{"compound": "rhombohedral RaHfF6", "space_group": "R-3m, No. 166", "method": "r²SCAN+rVV10", "crystal density [g/cc]": 6.77, "decomposition energy (negative if stable) [meV per atom]": 11, "cohesive energy (E_coh) [eV/atom]": 5.88}
{"compound": "tetragonal V5IrBe2", "space_group": "P-4m2, No. 115", "method": "DFT-r2SCAN", "ΔHf [eV/atom]": -0.28}
{"compound": "15R-SiC", "space_group": "R3m", "method": "DFT-PBE", "calculated Eg (direct) [eV]": 3.24, "experimental value": "SiC (cubic, F-43m): smallest direct gap 6.0 eV (300 K)"}
{"compound": "rhombohedral BaRh3Pb3", "space_group": "R-3m, No. 166", "method": "DFT-r2SCAN", "crystal density [g/cc]": 10.47, "decomposition energy (negative if stable) [meV per atom]": 207, "cohesive energy (E_coh) [eV/atom]": 3.97, "DOS at the Fermi level [per eV per atom]": 0.96}
{"compound": "Rb2MnCl6", "space_group": "Fm-3m", "method": "r²SCAN+rVV10", "atomic volume [Å³/atom]": 25.7, "experimental value": "volume 26.45 Å³/atom (diffraction)"}
{"compound": "ilmenite cadmium titanate", "space_group": "R-3, No. 148", "method": "DFT-r2SCAN", "atomic volume [Å³/atom]": 11.8, "experimental value": "volume 11.85 Å³/atom (diffraction)"}
{"compound": "Cs4Fe3I5O24", "space_group": "P2", "method": "r²SCAN+U", "shear modulus [GPa]": 57, "Young's modulus of elasticity [GPa]": 142}
{"compound": "hexagonal TbCuSn", "space_group": "P6_3mc, No. 186", "method": "DFT-r2SCAN", "atomic volume [Å³/atom]": 21.5}
{"compound": "orthorhombic LiMnP", "space_group": "Imma, No. 74", "method": "r²SCAN+rVV10", "atomic volume [Å³/atom]": 15.9}
{"compound": "cubic Mg7Rh", "space_group": "Im-3m, No. 229", "method": "DFT-r2SCAN", "crystal density [g/cc]": 2.92, "cohesive energy (E_coh) [eV/atom]": 2.25, "DOS at the Fermi level [per eV per atom]": 0.31}
{"compound": "rhombohedral V8AlSn", "space_group": "R-3m, No. 166", "method": "DFT-PBE", "crystal density [g/cc]": 6.38, "decomposition energy (negative if stable) [meV per atom]": 19, "cohesive energy (E_coh) [eV/atom]": 5.03, "DOS at the Fermi level [per eV per atom]": 1.07}
{"compound": "trigonal RbLu2ScO5", "space_group": "P3m1, No. 156", "method": "G₀W₀@r²SCAN (with r²SCAN's spin-orbit coupling added)", "calculated spin-orbit-corrected G0W0 minimum direct gap [eV]": 5.66, "calculated G₀W₀+SOC gap difference Eg(direct) − Eg(fundamental) [eV]": 0.34}
{"compound": "Na2TiF6", "space_group": "P-3m1", "method": "DFT-r2SCAN", "magnetization M [μB/atom]": 0.00}
{"compound": "rhombohedral LiMnPO4·6H2O", "space_group": "R3c, No. 161", "method": "r²SCAN+U+rVV10", "crystal density [g/cc]": 2.14, "decomposition energy (negative if stable) [meV per atom]": 43}
{"compound": "monoclinic Fe(OH)2F", "space_group": "Cm, No. 8", "method": "DFT-r2SCAN", "ΔHf [eV/atom]": -1.54}
{"compound": "rhombohedral lanthanum zinc titanate", "space_group": "R-3, No. 148", "method": "DFT-r2SCAN", "ΔHf [eV/atom]": -3.26}